Fe3Sn (Fm-3m), Pb at the Sn position (Pb(Sn)), substitution level 1/8 by PET-OMat-S (machine-learned potential) -> substitution energy 1.44 eV
nickel monoboride (Cmcm), (001) facet, slab thickness = 8.9 Å by PBEsol -> surface energy 2.81 J/m2
Hf3O (R-3c) by PBE -> lattice constant a 5.598 Å, lattice constant c 15.39 Å
anticotunnite disodium sulfide, (001) facet, slab thickness = 16.6 Å by RPBE -> ionization potential 3.83 eV
AlAsInP (P3m1), (11-20) facet, slab thickness = 8.2 Å by PBE -> calculated band gap 1.66 eV
AsNiRh (P4/nmm), (100) facet, slab thickness = 5.3 Å by PET-MAD-S 1.6 (machine-learned potential) -> surface energy 1.62 J/m2
demicheleite-(Cl) (bismuth sulfide chloride), neutral vacancy on the Cl sublattice (V(Cl)), 24-atom supercell by r2SCAN -> calculated widest gap near the Fermi level 1.334 eV, calculated gap between filled and empty levels 0.000 eV [measured: undoped BiSCl (SbSI type, Pnma): band gap = 1.89 eV]
TaW (Cmmm), (100) facet, slab thickness = 6.4 Å by PBE -> work function 4.00 eV
FeNbO4 (Cmmm), (010) surface, 13.4 Å film by PBEsol (remark: not the ground state) -> work function 6.20 eV
CoSiTi (P31m), neutral vacancy on the Co sublattice (V(Co)), pure-element reservoirs, 27-atom supercell by PBE -> formation energy 2.45 eV
Pt2GeSi (Pmma), neutral Si-on-Pt antisite (next to 2 Ge and 4 Si), 32-atom cell, from the pure elements by PBE (remark: doubtful: it includes the strain energy of another functional's geometry) -> formation energy 3.64 eV
Co2Si2Zr (I4/mmm), (100) facet, slab thickness = 7.4 Å by SevenNet-l3i5 (machine-learned potential) -> surface energy 2.15 J/m2
beta-zirconium chloronitride, neutral vacancy on the N sublattice (V(N)), pure-element reservoirs, 24-atom supercell by PBE+D3(BJ) -> formation energy 3.25 eV
ordered Pt2Ge0.5Si0.5 (C2/m) by PW91 -> density of states within about 0.4 eV of the Fermi level 0.279 states/eV per atom
Al6CuRh (P4/mmm), Fe at the Al position (Fe(Al)) (next to 9 Al and 4 Rh), substitution level 1/24 by PBE -> spin polarisation near the Fermi level -5.90 %, net spin moment of the cell 2.064 μB, largest spin moment on one atom 2.053 μB
Li2Si (R-3m), (11-20) surface, 4.3 Å film by r2SCAN -> density of states within about 0.2 eV of the Fermi level 0.257 states/eV per atom
CdS3Se3Zn5 (P3m1), neutral vacancy on the Zn sublattice (V(Zn)) (site 3 of 5), 36-atom supercell by r2SCAN -> mean outward shift of the defect site's first shell of neighbours 0.059 Å, largest shift of a host atom 0.099 Å
rock-salt barium monoxide (Fm-3m), (001) facet, slab thickness = 8.2 Å by PBEsol -> surface energy 0.40 J/m2
GeN4SiSn (P2_1/m) by PET-OMat-S (machine-learned potential) -> lowest optical phonon at the zone centre (negative if imaginary) 91.24 cm⁻¹
Ge2IrNi (Pmn2_1) by MACE-MPA-0 (machine-learned potential) -> volume 14.9 Å³/atom
HfN3Zr2 (I4/mmm), (110) facet, slab thickness = 6.9 Å by r2SCAN -> work function 2.03 eV
graphite (carbon) (P6_3/mmc), neutral H interstitial defect (H(i)), 48-atom supercell by HSE06 (remark: doubtful) -> net spin moment of the cell 1 μB
Ge6Si5Sn (Pm), neutral Ge self-interstitial (Ge(i)), pure-element reservoirs, 24-atom supercell by MACE-MPA-0 (machine-learned potential) -> formation energy 2.53 eV
Co3O6Pd2Pt (C2/m), (100) facet, slab thickness = 14.7 Å by PET-OMAD-S (machine-learned potential) -> surface energy 1.87 J/m2
YZrCl2 (R3m), sheet, 2 layers by r2SCAN+D3(BJ) (remark: doubtful) -> work function 4.95 eV
WMo2S6 (Cm), sheet, 2 layers by PBE+D3(BJ) (remark: doubtful) -> electron affinity 4.18 eV
Cr7W6 (R-3m), (10-11) facet, slab thickness = 4.1 Å by r2SCAN (remark: doubtful) -> work function 4.36 eV
LiPS3 (C2/m), (110) facet, slab thickness = 22.5 Å by PBE -> surface energy 0.04 J/m2
L12 PbPt3 by r2SCAN -> density of states within about 0.4 eV of the Fermi level 0.286 states/eV per atom
NbTe4W (P-6m2), neutral W-on-Te antisite defect (W(Te)) (next to 3 W), pure-element reservoirs, 24-atom supercell by LDA (remark: doubtful: it includes the strain energy of another functional's geometry) -> formation energy 4.34 eV
CdPbPt (F-43m), (110) facet, slab thickness = 4.6 Å by MACE-MPA-0 (machine-learned potential) -> surface energy 0.51 J/m2
LaMnSi2 (Cmcm) by PBE -> density of states within about 0.2 eV of the Fermi level 0.398 states/eV per atom, spin polarisation near the Fermi level -18.73 %, largest spin moment on one atom 1.961 μB [measured: ordered moment = 2.07 μB (for Mn, 2 K, neutron powder diffraction)]